* rock salt europium sulfide: r2SCANh elastic constant C33 131 GPa, elastic constant C44 29.1 GPa, elastic constant C66 29.1 GPa [experimental value: C44 27.3 GPa (cubic, 77 K)]
* wurtzite cadmium sulfide [P6_3mc]: optB88-vdW elastic constant C33 87.4 GPa, elastic constant C44 13.3 GPa, elastic constant C66 14.6 GPa [experimental value: C33 91.83 GPa (wurtzite, single crystal, 300 K, adiabatic), C44 15.04 GPa (hexagonal, single crystal, constant electric field), C66 16.3 GPa (wurtzite, single crystal)]
* orthorhombic BeSiN2 [Pna21]: SCAN elastic constant C33 545 GPa, elastic constant C44 169 GPa, elastic constant C66 198 GPa
* cubic yttrium oxide [Ia-3]: PBE0 elastic constant C33 226 GPa, elastic constant C44 76.4 GPa, elastic constant C66 76.4 GPa [experimental value: C44 74.6 GPa (single crystal, 295 K, Brillouin spectroscopy)]
* scheelite lithium lutetium fluoride: rVV10 elastic constant C33 170 GPa, elastic constant C44 39.5 GPa, elastic constant C66 22.9 GPa
* AlB2-type zirconium diboride: r2SCAN0 elastic constant C33 476 GPa, elastic constant C44 279 GPa, elastic constant C66 286 GPa [experimental value: C33 436.1 GPa (single crystal, 300 K), C44 248 GPa (hexagonal), C66 255.4 GPa (single crystal, 300 K, rectangular parallelepiped resonance)]
* rock salt ytterbium monosulfide [Fm-3m]: r2SCAN+D3 elastic constant C33 193 GPa, elastic constant C44 42.8 GPa, elastic constant C66 42.8 GPa
* orthorhombic cobalt monophosphide (CoP) [Pnma]: r2SCAN elastic constant C33 328 GPa, elastic constant C44 109 GPa, elastic constant C66 121 GPa
* cubic lithium hydride (LiH) [Fm-3m]: rVV10 elastic constant C33 79.5 GPa, elastic constant C44 50.7 GPa, elastic constant C66 50.7 GPa [experimental value: C44 46.37 GPa (single crystal, 298 K, 7Li isotope, adiabatic)]
* rock salt lanthanum monotelluride [Fm-3m]: MS2 elastic constant C33 155 GPa, elastic constant C44 8.1 GPa, elastic constant C66 8.1 GPa
* cubic nickel oxide (NiO) [Fm-3m]: r2SCAN+D3 (remark: D3 may have made this false) elastic constant C33 424 GPa, elastic constant C44 82.1 GPa, elastic constant C66 82.1 GPa [experimental value: C44 105 GPa (NaCl-type, 296 K)]
* orthorhombic CaZrO3 [Pnma]: vdW-DF3-opt2 elastic constant C33 258 GPa, elastic constant C44 80.8 GPa, elastic constant C66 92.6 GPa
* dreyerite (bismuth vanadate): B3LYP elastic constant C33 276 GPa, elastic constant C44 37.9 GPa, elastic constant C66 12.4 GPa
* rock salt barium sulfide [Fm-3m]: revPBE+D3 elastic constant C33 101 GPa, elastic constant C44 16.7 GPa, elastic constant C66 16.7 GPa
* orthorhombic sodium manganese trifluoride (NaMnF3) [Pnma]: revPBE elastic constant C33 80.4 GPa, elastic constant C44 21.1 GPa, elastic constant C66 23.2 GPa
* cyanospinel potassium tetracyanocadmate: vdW-DF2 elastic constant C33 21.7 GPa, elastic constant C44 2.0 GPa, elastic constant C66 2.0 GPa
* CrAs [Pnma]: SCAN elastic constant C33 151 GPa, elastic constant C44 106 GPa, elastic constant C66 59.1 GPa
* α-titanium silicon carbide: revPBE+D3 elastic constant C33 396 GPa, elastic constant C44 184 GPa, elastic constant C66 153 GPa
* strontianite (strontium carbonate): optB88-vdW elastic constant C33 105 GPa, elastic constant C44 37.2 GPa, elastic constant C66 27.0 GPa
* colquiriite LiCAF: revPBE elastic constant C33 94.9 GPa, elastic constant C44 40.0 GPa, elastic constant C66 33.2 GPa
* CInTi2 MAX phase: rev-vdW-DF2 elastic constant C33 254 GPa, elastic constant C44 89.2 GPa, elastic constant C66 111 GPa
* filled skutterudite CeOs4P12: revTPSS elastic constant C33 360 GPa, elastic constant C44 119 GPa, elastic constant C66 119 GPa
* filled skutterudite CeFe4P12 [Im-3]: PBEsol elastic constant C33 385 GPa, elastic constant C44 135 GPa, elastic constant C66 135 GPa
* gallium phosphide (GaP): revPBE+D3 elastic constant C33 135 GPa, elastic constant C44 68.9 GPa, elastic constant C66 68.9 GPa [experimental value: C44 71.6 GPa (cubic, single crystal, 298 K)]
* fluorite ceria: HSE06+D3 elastic constant C33 417 GPa, elastic constant C44 63.5 GPa, elastic constant C66 63.5 GPa [experimental value: C44 60 GPa (Brillouin scattering)]
* sinoite (disilicon dinitride oxide): vdW-DF2 elastic constant C33 329 GPa, elastic constant C44 137 GPa, elastic constant C66 72.0 GPa
* NaCrSi2O6 [C2/c]: B3LYP elastic constant C33 300 GPa, elastic constant C44 76.2 GPa, elastic constant C66 98.0 GPa
* NH4Cl [P-43m]: HSE06+D3 elastic constant C33 48.8 GPa, elastic constant C44 13.7 GPa, elastic constant C66 13.7 GPa
* chalcopyrite copper indium telluride: MS2 elastic constant C33 67.5 GPa, elastic constant C44 29.1 GPa, elastic constant C66 29.6 GPa
* α-nickel(II) sulfide [P6_3/mmc]: BEEF-vdW elastic constant C33 166 GPa, elastic constant C44 17.1 GPa, elastic constant C66 36.0 GPa
* cubic europium (Eu) [Im-3m]: rVV10 elastic constant C33 23.5 GPa, elastic constant C44 20.7 GPa, elastic constant C66 20.7 GPa
* calcite-type cadmium carbonate: B3LYP elastic constant C33 101 GPa, elastic constant C44 31.7 GPa, elastic constant C66 43.9 GPa